Simulation summary

Crystal  Space group  Case  Method  Remark  Result  observed
Ni2In-type MnPtGa  -  (0001) slab  DFT-r2SCAN  -  work function 3.76 eV  -
ordered Hf0.5Ti1.5P  I4mm, tetragonal  -  DFT-r2SCAN  -  modulus of rigidity 90 GPa; Young's modulus E 228 GPa  -
K2MnS2  Ibam  -  r2SCAN+rVV10  -  V/N 26.1 Å3/atom  volume = 27.06 Å³/atom (diffraction)
MoN2  Fd-3m, cubic  (1 1 1) slab  DFT-r2SCAN  -  surface energy 0.87 J/m^2  -
LaNiZn4  P-6m2  -  DFT-r2SCAN  -  theoretical density 7.49 g cm⁻³; energy above the convex hull of competing phases 13 meV atom⁻¹; cohesive energy 2.75 eV/atom; DOS(EF) 0.54 per eV per atom  -
Fe2Rh2Ga  R-3m, rhombohedral  -  DFT-r2SCAN  -  V/N 13.2 Å3/atom  -
Zn2TaN3  Cmc2_1, orthorhombic  -  r2SCAN+rVV10  -  calculated energy gap 2.63 eV  Zn2TaN3 (alloy, P63mc): band gap = 2.4 eV (film, UV-Vis absorption)
PrCuSi  P6_3/mmc, hexagonal  -  DFT-r2SCAN  4f levels left out  calculated energy gap 0.00 eV  -
Cu2GaSe2S  Cc, monoclinic  -  DFT-HSE06  -  V/N 20.5 Å3/atom  -
BaSm2O4  Pnma, orthorhombic  -  DFT-HSE06  4f levels left out  calculated direct band gap 4.63 eV; calculated fundamental gap including spin–orbit effects 4.61 eV  -
BaTi4O9  Pmmn, orthorhombic  P_i  r2SCAN, against HSE06's band edges  -  donor ionization energy ΔED from the conduction band edge 0.63 eV; acceptor transition level relative to the valence band maximum 3.80 eV; deepest defect energy level (above the VBM or below the CBM, whichever is closer) 1.18 eV  -
cubic diamond (C)  -  In_C  the study of a defect (r2SCAN, against HSE06's band edges)  -  defect formation energy at mid-gap under the most favorable growth conditions 14.48 eV  -
ZnIn2TeS3  P3m1  -  DFT-HSE06  -  calculated energy gap 0.00 eV  -
N2S3O  Cc, monoclinic  -  r2SCAN+rVV10  -  modulus of rigidity 6 GPa; Young's modulus E 15 GPa  -
Sc5Te4  I4/m, tetragonal  -  DFT-PBEsol  -  V/N 26.1 Å3/atom  -
chalcopyrite LiGaTe2  I-42d, tetragonal  (1 1 0) slab  r2SCAN+rVV10  -  ionization potential (IP) 5.81 eV  -